According to HSE06@PBE, wurtzite BeTe (-2.25% (0001) biaxial strain, out-of-plane dimension fixed) (remark: doubtful: the step to a band edge, which was taken from another method's bands, may not hold here) has a theoretical band gap of 2.52 eV. In experiments on unstrained BeTe (zincblende, F-43m), the band gap is 2.7 eV.